Calculated properties

GGA-PBEsol predicts that Be5Pt in #216 has a bulk modulus B of 174 GPa. GGA-PBE gives Sr2TiSnO6 in #225 a bulk modulus B of 155 GPa. SevenNet-l3i5 (machine-learned potential) predicts that TiCuSb in #194 has a bulk modulus B of 133 GPa. GGA-PBE gives YTe in #187 a bulk modulus B of 60 GPa. In the lab, YTe (Fm-3m) shows a bulk modulus of 67 GPa (powder, high-pressure energy-dispersive XRD). MACE-MPA-0 (machine-learned potential) predicts that RuNiSi4 in #166 has a bulk modulus B of 156 GPa. MACE-MPA-0 (machine-learned potential) gives YLuZr2O7 in #74 a bulk modulus B of 167 GPa. PET-MAD-S 1.6 (machine-learned potential) gives HfZrTiN3 in #156 a bulk modulus B of 222 GPa. SevenNet-l3i5 (machine-learned potential) predicts that ε-Fe has a bulk modulus B of 126 GPa. Experimentally, Fe (Im-3m) has a bulk modulus of 165 GPa. PBE+D3(BJ) gives SnSeTe in #156 (lattice fixed to that of ZrSeTe) a bulk modulus B of 41 GPa. PET-MAD-S 1.6 (machine-learned potential) gives PdGa2 in #140 a bulk modulus B of 103 GPa. GGA-PBEsol predicts that ThNi2 in #227 has a bulk modulus B of 149 GPa. GGA-PBEsol predicts that LaO in #225 has a bulk modulus B of 141 GPa. r2SCAN+rVV10 gives GeSc4Te7 in P-3m1 a bulk modulus B of 32 GPa. PET-OMat-S (machine-learned potential) gives HfSi3C2Ge2 in #160 a bulk modulus B of 117 GPa. GFN1-xTB (tight binding) predicts that wurtzite AlAs in P63mc (on the lattice of GaAs) has a bulk modulus B of 33 GPa. In the lab, unstrained AlAs (F-43m) shows a bulk modulus of 74 GPa (X-ray diffraction in a diamond anvil cell). PET-OMat-S (machine-learned potential) gives PdAuSn8 in C222 a bulk modulus B of 50 GPa. SevenNet-l3i5 (machine-learned potential) gives SrPbTi2O6 in #25 a bulk modulus B of 53 GPa. SevenNet-l3i5 (machine-learned potential) predicts that Ta2Cu in #123 (remark: doubtful: it relaxed to a cell whose proportions differ from the given one's by over 8%) has a bulk modulus B of 182 GPa. MACE-MPA-0 (machine-learned potential) gives GaAl2B3As6 in P3m1 a bulk modulus B of 75 GPa. PET-OMat-S (machine-learned potential) gives CuO in #186 a bulk modulus B of 136 GPa. GGA-PBEsol gives rutile TiO2 in P42/mnm a bulk modulus B of 228 GPa. As measured, TiO2 (P42/mnm) has a bulk modulus of 215.5 GPa (rutile, adiabatic, ultrasonic). GGA-PBE gives t-Te a bulk modulus B of 18 GPa. In the lab, it shows a bulk modulus of 19.4 GPa (trigonal chain structure, high-pressure x-ray diffraction). PET-OMat-S (machine-learned potential) predicts that Al3P2As in #44 has a bulk modulus B of 77 GPa. MACE-MPA-0 (machine-learned potential) predicts that Cd3HgZnSe5 in #8 has a bulk modulus B of 42 GPa. MACE-MPA-0 (machine-learned potential) predicts that FeIrPdNi in #47 has a bulk modulus B of 210 GPa. GGA-PBEsol predicts that HfSnSi2O8 in #47 has a bulk modulus B of 234 GPa. PET-OMat-S (machine-learned potential) predicts that Cs2Te in #225 has a bulk modulus B of 10 GPa. GGA-PBEsol gives Ti in #225 a bulk modulus B of 114 GPa. In experiments on Ti (P63/mmc), the bulk modulus is 107.7 GPa (293 K). GGA-PBEsol predicts that TiN has a bulk modulus B of 301 GPa. In the lab, it shows a bulk modulus of 292 GPa. PET-OMat-S (machine-learned potential) predicts that WMoN2 in P63/mmc has a bulk modulus B of 369 GPa. MACE-MPA-0 (machine-learned potential) gives YHg in #221 (lattice fixed to that of CaHg) a bulk modulus B of 46 GPa. MACE-MPA-0 (machine-learned potential) predicts that KLiTi4O8 in #216 has a bulk modulus B of 129 GPa.